- HfPdSi in Pnma, #62: SevenNet-0 (machine-learned potential) mean atomic volume 16.3 Å³/atom; vs measured: volume = 16.05 Å³/atom (diffraction)
- GeHfO8Sn2 in P-1, #2: SevenNet-l3i5 (machine-learned potential) transverse sound velocity vt of the polycrystalline aggregate 3.606 km/s, θD from elastic constants 524.4 K
- 4H-Ge (0001) surface, d_slab = 6.7 Å, hydrogen termination: MS2 (remark: doubtful: it includes the strain energy of another functional's geometry) surface energy referenced to the bulk and molecular H2 0.218 J m⁻²
- HfMo (010) surface in Cmmm, #65, d_slab = 14.7 Å: SevenNet-l3i5 (machine-learned potential) specific surface energy 1.10 J m⁻²
- MgO2Zn (11-20) surface in P3m1, #156, d_slab = 9.8 Å: PBE+D3(BJ) calculated direct gap Eg,dir 2.116 eV; vs measured: MgO2Zn (alloy, P63mc): band gap = 4.5 eV (film)
- CGe3Si in Cm, #8: GFN1-xTB (tight binding) D(E) averaged from about 0.4 eV below to about 0.4 eV above EF 0.082 states/eV per atom, excess enthalpy over a mechanical mixture of Cm Ge3Si2 and Cm Ge3C2 -34.04 meV atom⁻¹
- Co9TaTi2 in P4/mmm, #123: PBEsol D(E) averaged from about 0.4 eV below to about 0.4 eV above EF 1.244 states/eV per atom
- MoSeTe in P6_3mc, #186, Bi_Te center, 1 in every 8 substituted: r²SCAN+rVV10 (remark: doubtful: it includes the strain energy of another functional's geometry) ΔE_sub 1.46 eV